Computed values

Au3 Cu3 In2 Sn1 [P3m1] | PBE | mean atomic volume: 19.6 Å³ per atom
Cl18 Ge1 Pb3 Si2 [R32] | LDA (remark: doubtful: it includes the strain energy of another functional's geometry) | formation energy from the elements: -1.21 eV/atom
Ca1 Ga1 [Cmcm] | PBEsol | a: 3.948 Å | unit-cell edge length b: 11.50 Å | unit cell dimension c: 4.405 Å | crystal density: 3.648 g/cc | avg. NN distance rNN: 2.899 Å | shortest nearest-neighbor distance: 2.703 Å [experiment: a = 4.193, b = 11.447, c = 4.385 Å (diffraction, on the paper's own axes)]
rocksalt VO | PBEsol | a: 4.130 Å [experiment: a = 4.08 Å]
Ge1 O8 Si1 Sn2 [Immm] | PBEsol | formation energy from the elements: -1.95 eV/atom
Al1 In3 N4 [Cm] | HSE06@PBE | computed bandgap: 1.24 eV
Au1 Cu1 Li4 Sb2 [R3m], (112̄0) surface, 6.8 Å thick | LDA | CBM depth below vacuum: 3.60 eV
Cd1 O2 Zn1 [P4̄m2], Zn_Cd⁰, 32-atom supercell | LDA | mean radial shift ⟨Δr⟩ of the defect's first neighbours (negative if inward): -0.184 Å | greatest distance moved by any host atom: 0.184 Å
Al1 In1 Se3 [R3c], (112̄0) surface, 10.0 Å thick | PW91 | computed bandgap: 0.88 eV
Mo2 S3 Te1 [P3m1], Bi_Te, on 1 of 4 sublattice sites | LDA (remark: doubtful: it includes the strain energy of another functional's geometry) | energy of substitution: 1.22 eV
Mo1 O4 Si1 [Cmmm], F_O (next to 1 Si), 25% F substitution | PBE | D(E) averaged from about 0.4 eV below to about 0.4 eV above EF: 0.389 states/eV per atom
KLiAu2S2 [Amm2], (010) surface, 14.7 Å film | PBEsol (remark: doubtful: the cells may differ in a second way, such as a distortion that only some of them made, so their differences needn't come from the stated change) | CBM depth below vacuum: 3.14 eV
Pd2 S1 Se2 Te1, 2D slab | PET-OMAD-S (machine-learned potential) | formation energy from the elements: -0.20 eV/atom
Al1 As6 Ga1 In4 [Cm], (010) surface, 12.6 Å thick | PBE | ionisation energy: 4.76 eV
matlockite-type BiOI, Sn_Bi, on 1 of 8 sublattice sites | LDA (remark: doubtful: it includes the strain energy of another functional's geometry) | energy of substitution: 0.55 eV
Ba1 P2 Ru2 [I4/mmm] | PBEsol | formation energy from the elements: -0.98 eV/atom
S1 Se1 W1 [P6̄m2] | HSE06 (remark: doubtful: the step to a band edge, which was taken from another method's bands, may not hold here) | computed largest energy gap near the Fermi level: 1.443 eV | computed gap between the highest occupied and lowest unoccupied levels: 1.443 eV [experiment: S1 Se1 W1 (P3m1): optical gap = 1.9 eV (film, 1 layer, 0 K, photoluminescence)]
Y2ZnS4 [Fd-3m] | PBEsol | computed bandgap: 0.51 eV
α-CsCl [Pm3̄m], (110) surface, 8.6 Å thick | PBEsol | CBM depth below vacuum: 1.04 eV
Ba3GaN3 [P63/m], (0001) surface, 5.7 Å film | vdW-DF-C09 (remark: doubtful: it includes the strain energy of another functional's geometry) | specific surface energy: 0.62 J/m2
Al2 As5 Ga1 In2 [R3m] | MACE-MPA-0 (machine-learned potential) | G_Hill: 25.66 GPa | Hill-averaged Young's modulus: 67.63 GPa | elastic modulus C11: 104.5 GPa | elastic modulus C12: 43.92 GPa | elastic modulus C13: 35.74 GPa | elastic modulus C33: 116.2 GPa
Cs5Cl3Br2 [Cmmm], neutral Br-on-Cl antisite (site 2 of 2), 30-atom cell, from the pure elements | PBE (remark: doubtful: it includes the strain energy of another functional's geometry) | E_form: 0.34 eV
Al2 Ga1 In1 N4 [Cm], (010) surface, 8.1 Å thick | PBE0@PBE | ionisation energy: 6.68 eV
Pd1 S1 Se1 [P2₁/c], Vac_Pd⁰ (site 2 of 2), pure-element reservoirs, 24-atom supercell | rev-vdW-DF2 | E_form: 1.36 eV